PBE0 predicts that KScBr4 (space group Cmmm, no. 65) (strained +1.5% in shear between [001] and [100]) has a calculated band gap of 4.52 eV.

HSE06 gives LaLu2AlO6 (space group Pmn21, no. 31) a calculated band gap of 5.21 eV.

PET-OMAD-S (machine-learned potential) predicts that TaVN (space group P3m1, no. 156) (remark: without LO-TO splitting) has a highest zone-center phonon frequency of 603 cm⁻¹.

PBEsol+D3(BJ) gives CdZnSe2 (space group P-4m2, no. 115) a volume of 24.3 Å³ per atom.

PET-OMat-S (machine-learned potential) predicts that MgZn3S4 (space group Pm, no. 6) has a volume of 20.9 Å³ per atom.

r²SCAN predicts that rhombohedral AgBiSe2 (space group R-3m, no. 166) has a volume of 24.8 Å³ per atom. When it is measured, the volume is 24.77 Å³/atom (diffraction).

PET-MAD-S 1.6 (machine-learned potential) gives a nanosheet of ScTeCl (isotropic in-plane strain of +1%) (remark: without LO-TO splitting) a highest zone-center phonon frequency of 295 cm⁻¹.

PBE+D3(BJ) gives AuSbAsCl (space group P3m1, no. 156) (under an applied pressure of 2 GPa) a volume of 21.9 Å³ per atom.